First-principles data

Compound, Space group, Theory, Cell volume per atom [Å3/atom], expt.
Sr2ZnWO6, C2/m, HSEsol, 12.2, Sr2ZnWO6 (Fm-3m): volume 12.59 Å³/atom (diffraction)
LaRuP, P4/nmm, r²SCAN, 22.4, -